Computed values

With r2SCAN+rVV10, we obtain for monoclinic BaYAgTe$_3$ in C2/m a V/N of 33.1 Å³/atom. When BaYAgTe3 (Cmcm) is measured, the volume is 31.42 Å³/atom (diffraction). Calculations on trigonal SrZn$_2$N$_2$ in P$\bar{3}$m1 with r2SCAN yield an electron mass m* in the basal (ab) plane of 0.14 mₑ and an electron effective mass m$_e$* along the c direction of 0.16 mₑ. With r2SCAN, we obtain for monoclinic Mn$_2$Pd$_5$Pt$_5$ in C2/m a DOS(E$_F$) (with SOC) of 0.87 per eV per atom. With r2SCAN, we obtain for tetragonal Ba$_2$Ag$_4$Ga$_3$Al in P$\bar{4}$m2 a Ba 5d PDOS at E$_F$ (states/eV/Ba atom) of 0.71, an Ag 4d PDOS at E$_F$ (states/eV/Ag atom) of 0.074, a Ga 4s PDOS at E$_F$ (states/eV/Ga atom) of 0.043, a Ga 4p PDOS at E$_F$ (states/eV/Ga atom) of 0.93 and an Al 3p PDOS at E$_F$ (states/eV/Al atom) of 0.70.